Q: What does r2SCAN meta-GGA give for KBi(SO4)2 in P-3?
A: The formation energy is -1.63 eV/atom.

Q: What does r2SCAN meta-GGA give for Sc2(CN2)3 in P6322?
A: The computed least direct gap is 3.65 eV.

Task: estimate the r2SCAN meta-GGA result for YPO4 in I41/a.
Answer: net magnetic moment 0.00 μB/atom

Q: What does r2SCAN+rVV10 with independent particles and HSE06's gap, at 589 nm give for Sc2MoO6 in P-31m?
A: The birefringence at 589 nm, if that lies below the direct gap is 0.157 and the refractive index at 589 nm, if that lies below the direct gap is 2.66.

Task: estimate the r2SCAN meta-GGA result for Zr6FeSe2 in P-62m.
Answer: formation energy -0.70 eV/atom

Q: What does r2SCAN+rVV10 give for VO(AsO4) in P4/n?
A: The volume is 11.7 Å³/atom.
Measurements on VO(AsO4) (P21/c) find a volume of 11.92 Å³/atom (298 K, diffraction).

Task: estimate the r2SCAN+rVV10 result for MgSeO3 in Pnma.
Answer: formation energy -1.81 eV/atom
As measured, MgSeO3 (phase not stated) has a formation enthalpy of -899.75 kJ/mol (298 K).

Task: estimate the r2SCAN meta-GGA result for PdRhO2 in R-3m.
Answer: phonon-limited resistivity at 300 K along the best direction in r2SCAN 9.02 μΩ cm

Task: estimate the Boltzmann transport at a constant relaxation time (r2SCAN's bands fitted to HSE06's, with spin-orbit coupling) result for Y2Cl3 in C2/m.
Answer: conductivity mass with 10²⁰ holes per cm³ at 600 K 8.22 mₑ, Seebeck coefficient with 10²⁰ holes per cm³ at 600 K from the bands alone 384 μV/K, ratio of the best axis's peak power factor with electrons at 600 K to the worst axis's at that doping 29.4, ratio of the best axis's peak power factor with holes at 600 K to the worst axis's at that doping 14.0, complexity factor with 10²⁰ electrons per cm³ at 600 K 1.7 and complexity factor with 10²⁰ holes per cm³ at 600 K 0.4

Q: What does r2SCAN+rVV10 give for TlAgTe in Pnma?
A: The density is 8.79 g/cm³, the energy above competing phases is -11 meV/atom and the cohesive energy is 2.92 eV/atom.

Task: estimate the r2SCAN meta-GGA result for ZrTiGeH in I4/mmm.
Answer: volume 13.9 Å³/atom

Q: What does HSE06 hybrid DFT give for TiSnF6 in R-3?
A: The computed least direct gap is 3.80 eV.

Q: What does r2SCAN meta-GGA give for NiCuBe2 in Fm-3m?
A: The density is 6.38 g/cm³, the energy above competing phases is 25 meV/atom, the cohesive energy is 4.30 eV/atom and the states at Fermi level is 0.36 per eV per atom.

Task: estimate the PBEsol, from the optical spectrum result for Na20Sr6P3 in P-3 (wavelength: 633, thickness: 10).
Answer: plasma energy of the free electrons 3.64 eV

Q: What does r2SCAN, of the electrons alone, at long wavelengths give for Ca2TiSi3O10 in P-1?
A: The refractive index is 1.882 and the birefringence is 0.082.

Task: estimate the DFT-LDA result for BaIr2P2 in I4/mmm.
Answer: net magnetic moment 0.00 μB/atom

Task: estimate the PBEsol, from the optical spectrum result for HgNb3S6 in P-6m2 (wavelength: 555, thickness: 200).
Answer: plasma energy of the free electrons 3.27 eV

Q: What does r2SCAN meta-GGA give for KW2O6 in Fd-3m?
A: The net magnetic moment is 0.11 μB/atom.

Q: What does r2SCAN meta-GGA give for CuNiS4 in P2_1/c?
A: The density is 4.43 g/cm³, the energy above competing phases is 7 meV/atom, the cohesive energy is 3.70 eV/atom and the states at Fermi level is 0.30 per eV per atom.

Task: estimate the r2SCAN meta-GGA result for Sn2TeBr2 in R-3m.
Answer: hole mass in the heaviest direction 0.77 mₑ, holes' distance to the next band at their edge 1.15 eV, electrons' least distance to the next band, among the states near their edge 0.56 eV, holes' least distance to the next band, among the states near their edge 0.98 eV and mean hole mass within the layers in r2SCAN 0.52 mₑ

Q: What does r2SCAN meta-GGA give for Ca11Si4O18S in I4/mmm?
A: The computed Kane energy of the transition across the least direct gap is 0.18 eV.

Task: estimate the r2SCAN meta-GGA result for LaCuAl4Si2 in P4/mmm.
Answer: logarithmic mean energy of the phonons that couple in r2SCAN 13.3 meV, London penetration depth without defects in r2SCAN 67 nm, coherence length without defects in r2SCAN 250 nm, spread of the superconducting gap over the Fermi surface in r2SCAN 55 % and product of λ and the phonons' mean square energy in r2SCAN 299 meV²

Task: estimate the r2SCAN meta-GGA result for YRe2SiC in Cmcm.
Answer: share of sunlight that a flat surface absorbs 43 %, plasmonic quality −ε1/ε2 at 450 nm 0.00, reflectance at 450 nm 43 % and contrast of the reflectance between polarisations at 450 nm 6 points

Q: What does r2SCAN meta-GGA give for δ-LiAlO2 (remark: without LO-TO splitting)?
A: The highest zone-center phonon frequency is 652 cm-1.

Q: What does r2SCAN meta-GGA give for CsBF4 in I4/mcm?
A: The net magnetic moment is 0.00 μB/atom.

Task: estimate the PBEsol, quasi-harmonic to first order result for MoP in P-6m2.
Answer: mean linear thermal expansion at 300 K by PBEsol 5.4 10⁻⁶/K, mean linear thermal expansion from 300 to 1000 K by PBEsol 6.2 10⁻⁶/K, mean Grüneisen parameter at 300 K by PBEsol 1.48 and thermal pressure coefficient at 300 K by PBEsol 3.69 MPa/K

Q: What does r2SCAN+rVV10 give for Nb4C2SCl2 in R3m (wavelength: 1240, thickness: 10)?
A: The least plasma energy over polarisations is 0.50 eV, the width of the clear window above the lowest plasmon is 0.00 eV, the reflectance at 1240 nm is 66 %, the plasmonic quality −ε1/ε2 at 1240 nm is 0.31, the lightness L* is 81 and the redness a* is -10.

Task: estimate the r2SCAN meta-GGA result for rocksalt RbF.
Answer: volume 22.4 Å³/atom
Experimentally, it has a volume of 22.43 Å³/atom (diffraction).

Task: estimate the r2SCAN meta-GGA result for HfAs in P63/mmc.
Answer: density 10.42 g/cm³, energy above competing phases 36 meV/atom, cohesive energy 5.73 eV/atom and states at Fermi level 0.46 per eV per atom

Q: What does r2SCAN+rVV10 give for K5AuAs2 in P6_3/mmc?
A: The computed Kane energy of the transition across the least direct gap is 0.00 eV.

Q: What does r2SCAN meta-GGA give for MgH3SCl3 in R3m?
A: The density is 2.10 g/cm³ and the energy above competing phases is 32 meV/atom.

Task: estimate the HSE06 hybrid DFT result for LuTiNbO6 in P3.
Answer: computed least direct gap 5.10 eV, density 6.27 g/cm³ and energy above competing phases 37 meV/atom